DFT results

When MnAuSb (space group F-43m) is calculated with GGA-PBEsol (remark: not the ground state), the average volume per atom is 21 Å3/atom. Measurements on it find a volume of 21.58 Å³/atom (diffraction).
We ran GGA-PBE on Ir3NiSi8 (space group Pmmm) and found that its average volume per atom is 15 Å3/atom.